Computed values

According to PBE, orthorhombic TiMo2Co2Si3 in #63 has a volume of 13 Å³/atom.

At the MACE-MPA-0 (machine-learned potential) level, RuCoGeSi in P21 shows a volume of 13 Å³/atom.

At the GFN1-xTB (tight binding) level, trigonal InAl2P3 in #156 shows a volume of 23 Å³/atom.

At the PBEsol level, monoclinic CSi7 in #8 shows a volume of 17 Å³/atom.

At the PBEsol level, cubic perovskite CsCdCl3 shows a volume of 28 Å³/atom. When it is measured, the volume is 28.12 Å³/atom (diffraction).

At the PBE level, rhombohedral Li2TaNbO6 in #146 shows a volume of 11 Å³/atom.

At the PET-OMat-S+D3(BJ) (machine-learned potential) level, monoclinic ordered Ga0.6Al0.4N in #8 shows a volume of 11 Å³/atom.

At the PBE level, trigonal ordered Cd0.5Zn0.5O in #156 shows a volume of 15 Å³/atom.

According to MACE-MPA-0 (machine-learned potential), CsRbPtCl6 in F-43m has a volume of 33 Å³/atom.

At the PET-OMat-S (machine-learned potential) level, trigonal Ga3Al3As2PSb3 in #157 shows a volume of 26 Å³/atom.

According to PET-OMat-S+D3(BJ) (machine-learned potential), monoclinic Bi2S3 in #12 has a volume of 26 Å³/atom. Experimentally, Bi2S3 (Pnma) has a volume of 24.91 Å³/atom (diffraction).

At the PBE level, FeB-type LaSi shows a volume of 26 Å³/atom. Experimentally, it has a volume of 25.16 Å³/atom (diffraction).